DFT results

HSE03 gives ZrNb₃C₃ in R3m, rhombohedral (at 4.5 GPa) (remark: doubtful: the average over energy may be far from the value at the Fermi level itself, and can even change the other way) a DOS within ~0.2 eV of EF of 0.584 states/eV per atom. r2SCAN+SOC predicts that SrAu in R-3m, rhombohedral has a cell volume per atom of 36.0 A^3/atom. As measured, SrAu (P21/m) has a volume of 29.10 Å³/atom (diffraction). GW (G0W0@HSE06) gives vanadium(V) oxide arsenate in P4/nmm, tetragonal (on the lattice of VPO5) a calculated band-gap energy of 4.44 eV. r²SCAN predicts that Ga₃AlNAs₃ in Pmm2, orthorhombic has a ΔEf of -0.41 eV atom⁻¹. r²SCAN predicts that Ta₅V₂ in R-3m, rhombohedral has a ρab (phonon-limited, 300 K) of 32.46 μΩ·cm, a phonon contribution to the c-axis resistivity at 300 K of 30.00 μΩ·cm, an EPC constant λ of 1.075 and a mean free path of electrons at 300 K of 2.211 nm. PBEsol predicts that Hg₃Mg₃ZnSe₇ in R3, rhombohedral (remark: doubtful) has a static dielectric constant of 13.0. optB86b-vdW gives cobalt(II) metavanadate in C2/m, monoclinic (remark: doubtful: so small a gap may close between the k-points) a calculated band-gap energy of 0.06 eV. BLYP predicts that BaRuPb2O6 in R-3 has a magnetization M of 0.20 μB per atom. MACE-MPA-0 (machine-learned potential) predicts that HfTiNS in P-3m1, trigonal has a cell volume per atom of 13.4 A^3/atom. r2SCAN+rVV10 predicts that Cd5MgSe4Te2 in P3m1 has a cell volume per atom of 30.0 A^3/atom. PBEsol predicts that chalcopyrite silver aluminum disulfide in I-42d, tetragonal (at 1.5 GPa) has a calculated band-gap energy of 1.88 eV. When AgAlS2 (chalcopyrite, I-42d) at ambient pressure is measured, the band gap is 3.13 eV. r2SCAN+rVV10 predicts that Pb4AtI7 in Cm has an orientationally averaged effective hole mass (harmonic average) of 0.877 m_e, a highest Gamma-point phonon wavenumber of the calculated cell of 125.3 cm-1 and an energy of mixing ΔE_mix (reference states: PbAt₂ and PbI₂, both in space group P63mc) of 0.262 meV/atom. LDA gives Ba₂ZnO₃ in Immm, orthorhombic a ΔEf of -2.39 eV atom⁻¹. DSH gives AlGa2PSb2 in I-4m2 a calculated band-gap energy of 1.21 eV. HSE06 predicts that MgScY in I4mm, tetragonal (remark: doubtful: the average over energy may be far from the value at the Fermi level itself, and can even change the other way) has a DOS within ~0.2 eV of EF of 0.695 states/eV per atom. LDA gives IrRh₂ in I4/mmm, tetragonal a DOS within ~0.2 eV of EF of 1.093 states/eV per atom, a ⟨vF⟩ of 5.703 10⁵ m/s, a direction-averaged Drude plasma frequency of 9.526 eV, an intraband plasma frequency ωp (E ∥ ab) of 9.782 eV, an intraband plasma frequency ωp (E ∥ c) of 8.994 eV and a product of resistivity and electron mean free path, averaged over directions of 3.838 10⁻¹⁶ Ω m². PBEsol gives ordered Ba₀.₅Sr₀.₅Pb₂Te₃ in C2/m, monoclinic (-1.2% uniaxial strain along [010]) a total energy per atom referenced to zero strain of 0.639 meV/atom and a uniaxial stress (+ tensile, − compressive) of -0.479 GPa. PBEsol+SOC predicts that RbY₂AgS₄ in P-6m2, hexagonal has a ΔEf of -1.60 eV atom⁻¹. BLYP gives AgO in P42/mmc a DOS within ~0.2 eV of EF of 0.465 states/eV per atom and a ⟨vF⟩ of 3.405 10⁵ m/s. LAK predicts that CsGeO6I in P312 has an orientationally averaged effective hole mass (harmonic average) of 2.583 m_e. HSE06 gives CuV2O6 in P-1 (+1% uniaxial strain along [001]) a wavenumber of the lowest-lying optical phonon at the Brillouin zone centre (negative if imaginary) of 93.50 cm-1. PBEsol gives ordered K₀.₅Rb₀.₅BrF in I4mm, tetragonal a calculated band-gap energy of 2.10 eV. optB88-vdW gives Ta2WZrSe8 in P3m1 a DOS within ~0.4 eV of EF of 0.471 states/eV per atom. r²SCAN predicts that HfTiLi in P4/nmm, tetragonal has a ΔEf of 0.19 eV atom⁻¹. PBEsol gives gadolinium indate in R-3c, rhombohedral a mass per unit volume of 7.994 g/cm³, a mean nearest-neighbour distance of 2.154 Å, an a-axis lattice constant of 5.793 Å, a lattice constant c of 13.72 Å and an average In-site bond length (6 nearest neighbors) of 2.142 Å. r²SCAN predicts that NaBaSrO₆I in R3, rhombohedral has a Hill-averaged shear modulus GH of 23.64 GPa, an aggregate Young's modulus Y (VRH) of 61.17 GPa, a C11 of 81.37 GPa, a C12 of 25.47 GPa and a C13 of 33.91 GPa. PBEsol gives Ba₂AgAuSb₂ in Pc, monoclinic (+1% uniaxial strain along [100]) (remark: without LO-TO splitting) an ω_max(Γ) of 166 cm-1. r²SCAN predicts that AuZn₂Al in I-4m2, tetragonal has a cell volume per atom of 15.3 A^3/atom. rMS-RPBEl gives Cu₃AsS₄ in P-43m, cubic (+2.4% biaxial strain in the (001) plane, other dimensions held) a DOS within ~0.2 eV of EF of 0.383 states/eV per atom, a total energy per atom referenced to zero strain of 8.417 meV/atom and a mean in-plane stress (negative in compression) of 3.616 GPa. DD-PBE0 gives LiRuF₆ in P312, trigonal (+1% biaxial strain in the (11-20) plane) a calculated band-gap energy of 6.10 eV. optB88-vdW predicts that WAu4 in R-3m has a cell volume per atom of 17.7 A^3/atom. r²SCAN gives YIn₅Bi₂O₁₄ in C2/m, monoclinic a cell volume per atom of 12.9 A^3/atom.